* La3Te4 (I-43d): the Boltzmann equation for a metal (on r²SCAN's electron-phonon coupling, with PBEsol's spin-orbit correction) electron MFP at 300 K 1.3 nm, electron-phonon resistivity ρ_e-ph at T = 300 K 271.71 micro-ohm cm, r2SCAN square-wire resistivity ρ (w = 8 nm, T = 300 K, any SOC correction included) 302.3 micro-ohm cm, Drude relaxation time at 300 K (r2SCAN, with any spin-orbit correction) 4.6 fs, ρ_max/ρ_min over directions (r2SCAN, SOC-corrected where applicable) 1.00, electrical resistivity due to phonon scattering at 300 K in the direction of highest conductivity (r²SCAN plus any spin-orbit coupling correction) 271.71 micro-ohm cm [lab value: resistivity 360 μΩ cm (polycrystal, 295 K, PPMS transport measurement)]
* Sc3GaO (Pm-3m): phonons alone in PBEsol, at 300 K electron MFP at 300 K 5.6 nm
* MgZrAg (P4/nmm): phonons alone in r²SCAN, at 300 K electron MFP at 300 K 17.2 nm, phonon-limited electrical resistivity at 300 K (r2SCAN, including any spin-orbit correction) 10.41 micro-ohm cm
* ScTi5N4 (C2/m): phonons alone in r²SCAN, at 300 K electron MFP at 300 K 4.8 nm, electron-phonon resistivity ρ_e-ph at T = 300 K 39.90 micro-ohm cm